Simulation summary

PtNiSi2 (Pmc21) / GGA-PBE / average volume per atom: 14 Å³/atom
Ni8CO (P4/mmm), spins alternating (110) planes / GGA-PBEsol / average volume per atom: 10 Å³/atom
Nd₄FeIn (No. 216) / GGA-PBE / average volume per atom: 28 Å³/atom
NiAg3 (I4/mmm) / DFT-LDA / average volume per atom: 15 Å³/atom
Zr₂CSi (No. 59) / GGA-PBE / average volume per atom: 16 Å³/atom
ScVGaAs (No. 31) / PET-MAD-S 1.6 (machine-learned potential) / average volume per atom: 16 Å³/atom
Hf3Ni2Si3 (Cmcm), +0.5% biaxial strain in the (001) plane / DFT-LDA / average volume per atom: 15 Å³/atom; vs experimental value: unstrained Hf3Ni2Si3 (Cmcm): volume = 15.35 Å³/atom (diffraction)
Rb2Ni2Si2O7 (P-31m) / PBE+U / average volume per atom: 12 Å³/atom
HCl (No. 107) / PET-MAD-S 1.6+D3(BJ) (machine-learned potential) / average volume per atom: 18 Å³/atom; vs experimental value: HCl (Cmc21): volume = 19.77 Å³/atom (diffraction)
BaSb2 (P6/mmm) / GGA-PBEsol / average volume per atom: 35 Å³/atom; vs experimental value: BaSb2 (P21/m): volume = 34.73 Å³/atom (293 K, diffraction)
NaAu₅ (No. 191) / r2SCAN meta-GGA / average volume per atom: 21 Å³/atom
TiMoCo (Ima2), +1.2% biaxial strain in the (100) plane / r2SCAN+rVV10 / average volume per atom: 14 Å³/atom
BeSe (P63/mmc) / r2SCAN meta-GGA / average volume per atom: 15 Å³/atom
Nb₆AsP₅ (No. 8) / GGA-PBE / average volume per atom: 16 Å³/atom
CuO (P63mc) / DFT-LDA / average volume per atom: 11 Å³/atom; vs experimental value: CuO (C2/c): volume = 10.13 Å³/atom (diffraction)
MoRu (P-3m1) / GGA-PBEsol / average volume per atom: 14 Å³/atom
ordered Ge₀.₅Si₀.₅O₂ (No. 9), -1% biaxial strain in the (100) plane / revTPSS / average volume per atom: 15 Å³/atom
Fe₂CoPt (No. 160) / EAM (force field) / average volume per atom: 12 Å³/atom
Zn2Cd4SeTe5 (Pmm2), +2.4% biaxial strain in the (010) plane / SevenNet-0+D3(BJ) (machine-learned potential) / average volume per atom: 32 Å³/atom
Si₃CGe₂ (No. 156), +0.75% biaxial strain in the (0001) plane / GFN1-xTB (tight binding) / average volume per atom: 19 Å³/atom
CdMnTe₂ (No. 8), +0.75% uniaxial strain along [010] / GGA-PBEsol / average volume per atom: 31 Å³/atom
rhombohedral Sb₂Se₃ / MACE-MPA-0+D3(BJ) (machine-learned potential) / average volume per atom: 26 Å³/atom; vs experimental value: Sb2Se3 (Pnma): volume = 26.92 Å³/atom (diffraction)
ordered Zr₀.₅Ti₀.₅TaIr₂Si₂ (No. 6) / GGA-PBE / average volume per atom: 15 Å³/atom
ordered Sn₀.₁₂₅Si₀.₈₇₅ (No. 146) / PET-MAD-S 1.6 (machine-learned potential) / average volume per atom: 20 Å³/atom
Cd₂HgTe₃ (No. 119) / AM05 / average volume per atom: 35 Å³/atom
ordered LiTa₀.₅Nb₀.₅O₃ (No. 83) / MACE-MPA-0 (machine-learned potential) / average volume per atom: 12 Å³/atom
ordered Hg₀.₅Zn₀.₅S₀.₅Te₀.₅ (No. 25) / r2SCAN meta-GGA / average volume per atom: 27 Å³/atom
SiC (No. 156) / DFT-LDA / average volume per atom: 11 Å³/atom; vs experimental value: SiC (R3m): volume = 10.33 Å³/atom (diffraction)
Hf₃VSi₈ (No. 21) / PET-OMat-S (machine-learned potential) / average volume per atom: 15 Å³/atom
TiWRu₂ (No. 123), -4.5% biaxial strain in the (001) plane / GGA-PBE / average volume per atom: 14 Å³/atom
K₃BiO₃ (No. 198) / GGA-PBEsol / average volume per atom: 21 Å³/atom
Sn₅Pb₇Si₄ (No. 156) / GGA-PBEsol / average volume per atom: 33 Å³/atom